DFT results

DFT (r2SCAN) gives Ba3Sn4P6 (P21/m) a volume per atom of 29.4 Å³/atom.
DFT (r2SCAN) gives Be4 Ni1 Zn1 (F4̄3m) a volume per atom of 8.8 Å³/atom.
DFT (r2SCAN) predicts that Ag1 As2 La1 Zn1 (P2₁/m) has a volume per atom of 22.7 Å³/atom.
r2SCAN+rVV10 predicts that Cd2 Mg1 Te4 Zn1 (I4̄) has a volume per atom of 32.5 Å³/atom.
r2SCAN+rVV10 predicts that Mg1 O20 V8 (Pm) has a volume per atom of 12.2 Å³/atom.
DFT (r2SCAN) predicts that As1 Ca2 (I4/mmm) has a volume per atom of 27.3 Å³/atom.
DFT (r2SCAN) gives B1 Li3 N2 (I4₁/amd) a volume per atom of 9.2 Å³/atom. Experimentally, B1 Li3 N2 (P42/mnm) has a volume of 9.45 Å³/atom (diffraction).
DFT (PBEsol) predicts that CeNd2Os2 (Immm) has a volume per atom of 23.2 Å³/atom.
DFT (r2SCAN) predicts that Pm4 Si3 (I4̄3d) has a volume per atom of 26.5 Å³/atom.
DFT (r2SCAN) predicts that cubic Laves phase TaCo₂ has a volume per atom of 12.8 Å³/atom. In the lab, it shows a volume of 12.59 Å³/atom (diffraction).
r2SCAN+rVV10 predicts that As4 Cd2 Si1 Sn1 (I4̄) has a volume per atom of 25.7 Å³/atom.
r2SCAN+rVV10 gives H4 Mg3 O9 Si2 (P31m) a volume per atom of 9.8 Å³/atom. In the lab, H4 Mg3 O9 Si2 (P31m) shows a volume of 9.94 Å³/atom (diffraction).
r2SCAN+rVV10 gives Na2LiP (P63/mmc) a volume per atom of 19.8 Å³/atom.
r2SCAN+rVV10 gives Co1 Mg1 Ni1 (Amm2) a volume per atom of 12.9 Å³/atom.
DFT (r2SCAN) gives Fe4 O5 (Cmcm) a volume per atom of 9.8 Å³/atom. Measurements on Fe4 O5 (Cmcm) find a volume of 9.94 Å³/atom (diffraction).
DFT (r2SCAN) predicts that Cu1 Pt2 Sn1 (I4/mmm) has a volume per atom of 15.5 Å³/atom.